Simulation summary

HfMnAu4 (C2/m, no. 12) | r2SCAN (remark: without LO-TO splitting) | top optical phonon: 184 cm⁻¹
SiO2 (Cc), +0.8% biaxial strain in the (010) plane | PBEsol (remark: without LO-TO splitting) | top optical phonon: 1224 cm⁻¹ [lab value: unstrained SiO2 (rutile (stishovite), P42/mnm): highest zone-centre phonon 967 cm⁻¹ (Raman scattering)]